Measurements on Ge (Fd-3m) find a volume of 22.63 Å³/atom (diffraction). Within GFN1-xTB (tight binding), beta-tin Ge (I41/amd) is found to have a cell volume per atom of 19 Å³/atom.